Simulation summary

Mo3WS4Se4 [R3m], freestanding sheet, 1-layer-thick film
functional: PBE+D3(BJ)
cleavage energy: 0.58 J m⁻²

InP, thin film exposing the (110) face, ~8 Å thick, outermost P replaced by As
functional: PBE+D4
computed energy gap: 1.14 eV

InAlAsP [Cm]
functional: PBEsol+D3(BJ)
remark: doubtful: it includes the strain energy of another functional's geometry
ΔH_mix relative to InAlAs2 (Cm) and InAlP2 (Cm): 3.194 meV atom⁻¹

Al2GeSiO7 [Cm], (010) surface, 7.8 Å film
functional: HSE06@PBE
ionisation energy: 8.77 eV

ZrPtSi [F-43m], (110) surface, 10.7-Å-thick slab
functional: DFT-LDA
ionisation energy: 4.10 eV

KF, thin film exposing the (001) face, ~14 Å thick, outermost K replaced by Rb
functional: GGA-PBE
mean distance to the closest neighbouring atom: 2.708 Å
thickness between the outermost atoms: 11.13 Å
minimum distance d_min from a substitution site to any atom in the rest of the slab: 2.709 Å

Al2O3, thin film exposing the (0001) face, ~9 Å thick, outermost Al replaced by In
functional: HSE06@PBE
ionisation energy: 5.79 eV

SiGeCO6 [P2]
functional: GGA-PBEsol
mass density: 3.146 g/cm³
mean distance to the closest neighbouring atom: 1.495 Å
lattice parameter a: 4.827 Å
length of lattice vector b: 5.350 Å
c-axis lattice parameter: 4.830 Å
lattice parameter β (conventional cell): 118.0 degrees

Sc2InGa2N5 [R3m], Cd_Ga defect (site 2 of 2), 1 out of 8
functional: GGA-PBEsol
substitutional energy: 2.82 eV

TiTaC2 [R-3m], (11-20) surface, 4.6-Å-thick slab
functional: GGA-PBEsol
surface energy γ: 4.00 J m⁻²

SiGe5N8 [Cc], neutral Ge vacancy (site 5 of 5), 28-atom cell
functional: GGA-PBEsol
net spin magnetisation per cell: 4 Bohr magnetons
maximum local spin moment: 0.651 Bohr magnetons

SrHfO3 [Pnma]
functional: GGA-PBE
computed energy gap: 4.31 eV
lab value: SrHfO3 (Pnma): band gap = 6.1 eV (film, spectroscopic ellipsometry)

zinc-blende AlN, (110) surface, 18.6-Å-thick slab
functional: PET-OMAD-S (machine-learned potential)
surface energy γ: 2.34 J m⁻²

MgHgSe2 [R3m], (11-20) surface, 8.6-Å-thick slab
functional: r2SCAN meta-GGA
surface energy γ: 0.34 J m⁻²

BiSbTe3, freestanding sheet
functional: PBE+D3(BJ)
EA: 4.15 eV

fluorite-type SrCl2 [Fm-3m]
functional: HSE06@PBE
computed largest energy gap near the Fermi level: 6.552 eV
computed occupied-unoccupied gap: 6.552 eV
lab value: band gap = 7.5 eV (Cl K and L2)

SrZrAs2 [R-3m]
functional: DFT-LDA
mean density of states in a window of roughly ±0.4 eV centred on E_F: 0.195 states/eV per atom

TiW2 [P-3m1], (0001) surface, 16.5-Å-thick slab
functional: GGA-PBEsol
mean density of states in a window of roughly ±0.2 eV centred on E_F: 1.006 states/eV per atom

B2 NiAl, neutral B_i defect, 32-atom host supercell
functional: GGA-PBEsol
mean density of states in a window of roughly ±0.4 eV centred on E_F: 0.402 states/eV per atom

Pb2SSe [R-3m], neutral V_Pb defect, supercell size: 28 atoms, reference: pure elements
functional: PET-OMat-S (machine-learned potential)
energy of formation: 1.85 eV

AuTlSe2 [I-4m2], (100) surface, 5.5-Å-thick slab
functional: GGA-PBEsol
workfunction: 4.88 eV

Pt2STe [R3m]
functional: DFT-LDA
mean density of states in a window of roughly ±0.2 eV centred on E_F: 0.527 states/eV per atom
Fermi-surface average of v_F: 6.576 10⁵ m/s

HfZrCO [R3m]
functional: MACE-MPA-0 (machine-learned potential)
second-order elastic constant C44: 90.14 GPa
Voigt-Reuss-Hill Poisson ratio ν_VRH: 0.291
polycrystalline longitudinal sound velocity: 5.981 km/s
polycrystalline transverse sound velocity: 3.244 km/s
elastic-constant Debye temperature T_D: 464.8 K

alpha-TiO
functional: DFT-LDA
volume: 10.2 A^3/atom
lab value: volume = 10.80 Å³/atom (diffraction)